Computed values

[PET-MAD-S 1.6 (machine-learned potential)] TiCaF₆ (Fm3̄m): mean atomic volume = 17.5 Å³ per atom; vs measured: TiCaF6 (R-3m): volume = 16.99 Å³/atom (diffraction)
[LDA] CuZnBi, Sn substituting for Bi in a sheet, 1 in 8 (remark: doubtful): vacuum work function = 4.30 eV
[N12] La2AgSi3 (Fmmm), neutral Si vacancy (site 1 of 2), 24-atom cell: DOS near E_F (about ±0.4 eV) = 0.555 states/eV per atom
[PBEsol] Zn₄Au₅Ge(110) surface (P4/mmm), d_slab = 6.8 Å: vacuum work function = 4.78 eV
[r2SCAN] GaPtZr₄ (I422), Ta-on-Zr substitution, 1/16 substitution: DOS near E_F (about ±0.4 eV) = 0.988 states/eV per atom
[PBEsol] AlIn₃Cu₄Se₈ (P1), Ge-on-In substitution (site 3 of 3), 1/6 substitution (remark: doubtful): substitutional energy = 1.18 eV
[BEEF-vdW] AlSc₂YC (P4/mmm): DOS near E_F (about ±0.4 eV) = 0.410 states/eV per atom
[r2SCAN+rVV10] TiWO₄(001) surface (P2₁), d_slab = 15.2 Å: electron affinity χ = 5.89 eV